Computed values

We ran DFT (PBE) on zircon-type BiVO4 and found that its low-frequency dielectric constant is 49.2. In experiments on BiVO4 (monoclinic scheelite), the static permittivity is 68 (ceramic, at microwave frequency).
We ran GFN1-xTB (tight binding) on 2H-WSe2 ((0001) biaxial strain, ε = -2.25%) and found that its calculated lowest direct bandgap is 1.965 eV. When unstrained WSe2 (P63/mmc) is measured, the smallest direct gap is 1.62 eV (300 K, piezoreflectance).
When Ru3Al in Fm-3m (on the lattice of Cu3Al) is calculated with DFT-LDA, the lowest zone-centre optic mode frequency (negative when imaginary) is 280.5 cm⁻¹.
We ran MACE-MPA-0+D3(BJ) (machine-learned potential) on Y3Si6N11 in P4bm, No. 100 ((001) biaxial strain, ε = +3%) and found that its energy difference ΔE with respect to the unstrained lattice is 22.77 meV atom⁻¹ and its ⟨σ∥⟩ (tension positive) is 9.881 GPa.
When Ti2Pt2GeSi in R3m (+2% biaxial strain in the (11-20) plane, other dimensions held) is calculated with optB88-vdW (remark: doubtful), the CBM effective mass is 0.55 m0.
When rutile VO2 in P4_2/mnm, No. 136 (under uniaxial strain of +1.2% in the [001] direction) is calculated with DFT (PBE), the density of states within about 0.2 eV of the Fermi energy is 0.482 states/eV per atom, the spin polarisation of the electronic states near the Fermi level is 99.28 % and the highest spin moment of any atom is 1.184 μ_B.
When CaB6 in Pm-3m, No. 221 is calculated with PBEsol+SOC (remark: doubtful: differences from other cells or methods may come from unequal k-meshes, smearings or other settings), the lowest zone-centre optic mode frequency (negative when imaginary) is 120.5 cm⁻¹.
When Mn2Co4GaPb in R-3m, No. 166 is calculated with MACE-MPA-0 (machine-learned potential), the average volume per atom is 13.2 A^3/atom.
When SrCaCo2O4 in I4/mmm, No. 139 is calculated with SevenNet-0 (machine-learned potential), the C44 is 33.61 GPa, the VRH Poisson's ratio is 0.314, the longitudinal sound speed in the polycrystalline material is 5.429 km/s, the vt (polycrystal) is 2.825 km/s and the elastic-constant Debye temperature TD is 399.2 K.
We ran HSEsol on Ge2Y2Te5 in P-3m1 and found that its calculated lowest direct bandgap is 1.289 eV.
When SnGe3 in R3m, No. 160 ((0001) biaxial strain, ε = +1%) is calculated with vdW-DF-C09, the calculated electronic band gap is 0.00 eV.
When CuBrCl in Imm2, No. 44 is calculated with rev-vdW-DF2, the net spin moment is 0.19 μB/atom.
We ran DFT (PBEsol) on InGaAl2P4 in Pm, No. 6 (Pm site ordering, fraction of unlike pairs = 46%) and found that its E_rel (reference: Pm ordering, 62% unlike pairs) is -0.628 meV atom⁻¹.
We ran DFT (PBE) on NbMoO5 in Amm2, No. 38 (remark: doubtful) and found that its density of states within about 0.2 eV of the Fermi energy is 0.241 states/eV per atom.
We ran PBE+D3(BJ) on CdHgBr2I2 in P-4m2, No. 115 (under uniaxial strain of -0.5% in the [110] direction) and found that its average lateral strain is 0.232 %.
We ran r2SCAN+D3(BJ) on Na3V6N11 in P4bm and found that its calculated lowest direct bandgap is 1.392 eV.
We ran DFT (PBE) on TlH in Fm-3m, No. 225 and found that its density of states within about 0.2 eV of the Fermi energy is 0.241 states/eV per atom and its average vF is 11.30 10⁵ m/s.
We ran WC on Y2ScAlO6 in R-3, No. 148 (remark: doubtful: it includes the strain energy of another functional's geometry) and found that its E_form is -3.48 eV/atom.
We ran DFT (PBE) on ScGaO3 in Pnma, No. 62 (under uniaxial strain of -0.75% in the [001] direction) and found that its maximum first-shell bond length around gallium is 2.073 angstrom and its average lateral strain is 0.256 %.
We ran DFT (PBE) on Ru2CoNiSi8 in R3m, No. 160 and found that its density of states within about 0.4 eV of the Fermi energy is 0.363 states/eV per atom.
When Sr2SnRuO6 in I4/m, No. 87 is calculated with DFT (PBEsol), the D_calc is 6.466 g/cm3, the mean NN distance is 2.106 angstrom and the lattice constant a is 5.580 angstrom.
When TaNb2AsO10 in Amm2, No. 38 is calculated with DFT (r2SCAN), the average volume per atom is 15.9 A^3/atom.
We ran DFT (PBE) on NiCu2Sn in Pmmn, No. 59 (cell parameters taken from AgCu2Sn) and found that its density of states within about 0.2 eV of the Fermi energy is 0.564 states/eV per atom.
When Ga5AlP6 in Pm, No. 6 ((001) biaxial strain, ε = +3%) is calculated with PET-OMat-S (machine-learned potential), the average volume per atom is 21.9 A^3/atom.